Simulation summary

SiWO5 [Pmma] / PET-OMat-S (machine-learned potential) / wavenumber of the lowest-lying optical phonon at the Brillouin zone centre (negative if imaginary): -89.99 cm^-1
La₂Pd₂Bi [P4/mbm] / rSCAN (remark: doubtful: it includes the strain energy of another functional's geometry) / formation enthalpy: -0.96 eV/atom
ZrTi₂SnS₈, 2D form / PW91 / EA: 5.87 eV
HgGaSn₂O₆ [R3], +3% biaxial strain in the (0001) plane, other dimensions held / DFT (PBEsol) / avg. NN distance r_NN: 2.117 Å / shortest bond length from O to its first coordination sphere: 2.027 Å / longest O bond length in the first coordination shell: 2.293 Å
Cu3AgBr4 [P-43m] / SCAN / direction-averaged hole mass m_h (harmonic mean): 0.636 mₑ
W3NbS6Se2 [P3m1] / DFT (LDA) (remark: doubtful: it includes the strain energy of another functional's geometry) / formation enthalpy: -0.96 eV/atom
LaAs (lanthanum arsenide) [F-43m] / LAK / computed direct band gap: 1.792 eV
wurtzite cadmium sulfide [P6₃mc], -2.4% biaxial strain in the (0001) plane / PET-OMat-S (machine-learned potential) / cell volume per atom: 25.5 Å³/atom; vs lab value: unstrained CdS (P63mc): volume = 25.12 Å³/atom (diffraction)
Ni₂TiVO₆ [R3] / PBE+U / net magnetization: 0.50 μB per atom
ScAl₃N₄ [Cm], +2% biaxial strain in the (100) plane / DFT (r2SCAN) / lattice parameter along the a axis: 20.56 Å / b: 3.267 Å / lattice parameter c: 5.721 Å / ρ_calc: 3.271 g/cm³ / avg. NN distance r_NN: 1.915 Å / shortest bond length from N to its first coordination sphere: 1.847 Å
Ta₂VC₃ [C2/m], Immm order / PET-OMat-S (machine-learned potential) / cell volume per atom: 10.6 Å³/atom
SiGeN2O [P21] / DFT (r2SCAN) / lattice parameter along the a axis: 5.360 Å / b: 4.982 Å / lattice parameter c: 5.378 Å / ρ_calc: 3.745 g/cm³ / avg. NN distance r_NN: 1.692 Å / conventional unit cell angle β: 116.7 deg